Computed values

Formula  Space group  Case  Theory  Remark  Result  lab value
orthorhombic NiGe  Pnma  (100) surface, 10.6 Å film  GGA-PBEsol  -  WF 4.72 eV  -
Fe2SbAsS2  P-1  (010) surface, 10.8 Å film  MACE-MPA-0 (machine-learned potential)  -  surface energy σ 0.91 J m-2  -
Cs₄HFI₂  No. 65  -  GW (G₀W₀@PBE)  -  calculated energy band gap 4.90 eV  -
alpha-PbO2-type SnO₂  -  -  DFT-LDA  -  volume 11.9 Å³/atom  SnO2 (P42/mnm): volume = 11.91 Å³/atom (diffraction)
PdNiGe2  Pmn21  (100) surface, 3.5 Å film  r²SCAN  doubtful: it includes the strain energy of another functional's geometry  surface energy σ 1.14 J m-2  -
BiSbTe₃  -  neutral point defect V(Bi) in a sheet, supercell of 20 atoms  HSEsol  -  calculated largest spacing between adjacent energy levels near the Fermi level 0.935 eV; calculated E_gap (HOMO-LUMO) 0.000 eV  -
(010)-oriented TaWO₄ surface  No. 65  t_film = 10.7 Å  GGA-PBE  -  surface energy σ 1.38 J m-2  -
(110)-oriented GaSb surface  -  t_film = 6.5 Å  LAK  -  E_vac − E_VBM 4.63 eV  ionisation energy = 4.79 eV (single crystal, (110) face, 1x1 surface)
SrCuP  No. 194  point defect Pb(Cu), 1 of 8 replaced  TPSS  -  N(E) within ~0.4 eV of E_F 0.207 states/eV per atom  -
GeSi₅N₈  No. 6  point defect O(N) (site 3 of 8), 1 of 16 replaced  SevenNet-0 (machine-learned potential)  -  substitution energy E_sub -1.33 eV  -
W3Mo2  C2/m  (100) surface, 13.0 Å film  GGA-PBE  -  WF 4.34 eV  -
Te₃SeO₁₂  No. 2  -  PBE+D3(BJ)  doubtful: it includes the strain energy of another functional's geometry  mixing energy relative to TeO₃ and SeO₃ in the Pnma structure 11.13 meV atom⁻¹  -